Formula & Space group & System & Functional & Result & expt. \\
\hline
wurtzite BeO & P63mc & - & HISS & calculated direct gap Eg,dir 11.00 eV & band gap = 10.6 eV (wurtzite) \\
PbSiS4 & I-4 & - & HSE06 & calculated direct gap Eg,dir 2.257 eV; direction-averaged hole mass mh (harmonic mean) 0.826 m0 & - \\
AgBiOSe & P4/nmm, #129 & -3% equibiaxial strain in (110) & HSE06 & calculated direct gap Eg,dir 1.316 eV; E_strained − E_unstrained 17.50 meV/atom; mean in-plane stress (negative in compression) -5.179 GPa & - \\
HfSiGe₂O₈ & C2/m, #12 & - & SOGGA11-X & calculated direct gap Eg,dir 6.616 eV & - \\
In2Ga3P3As2 & R3m & - & TASK & calculated direct gap Eg,dir 1.152 eV & - \\
ordered In₀.₂₅Al₀.₅Ga₀.₂₅As₀.₅Sb₀.₅ & Pm, #6 & -0.75% equibiaxial strain in (010) & HSE06 & calculated direct gap Eg,dir 0.763 eV; E_strained − E_unstrained 1.223 meV/atom; mean in-plane stress (negative in compression) -0.959 GPa & - \\
ZnIn₂Te₂Se₂ & C2, #5 & - & B1WC & calculated direct gap Eg,dir 1.463 eV & - \\
Si & C2/m & +1.5% biaxial strain in the (001) plane & B3LYP & calculated direct gap Eg,dir 1.561 eV & unstrained Si (Fd-3m): smallest direct gap = 3.4 eV (300 K) \\
Sr2HfO3F2 & P4/nmm & - & PBEsol+U & calculated direct gap Eg,dir 4.069 eV & - \\
Sn3GeSi6 & R3m & +2.25% shear strain between [0001] and [11-20] & HSE06 & calculated direct gap Eg,dir 0.421 eV & - \\
CdHfN₂ & I4̄2d, #122 & - & PBEsol & calculated direct gap Eg,dir 2.191 eV & - \\
CsRbCaBr4 & I4mm & on the lattice of CsRbCaCl4 & r2SCANh & calculated direct gap Eg,dir 5.958 eV & - \\